With PBE+D3(BJ), we obtain for PbCl2-type BaCl2 an E_f of -2.8 eV/atom. Measurements on it find a formation enthalpy of -858.5 kJ/mol (298 K, experimental value from the JANAF tables).
With rSCAN, we obtain for a neutral vacant P site (Va_P) in ordered AlAs0.5P0.5 (P-4m2) (32-atom cell) a theoretical largest spacing between adjacent energy levels near the Fermi level of 1.067 eV and a theoretical E_LUMO − E_HOMO of 0.000 eV.
Calculations on a (110)-oriented Al3CuNiIr surface (P4mm) (4.2 Å film) with BLYP yield a near-Fermi-level density of states (DOS, window half-width ≈ 0.2 eV) of 0.478 states/eV per atom.
With PW91, we obtain for PbTl (R-3m) a near-Fermi-level density of states (DOS, window half-width ≈ 0.4 eV) of 0.447 states/eV per atom.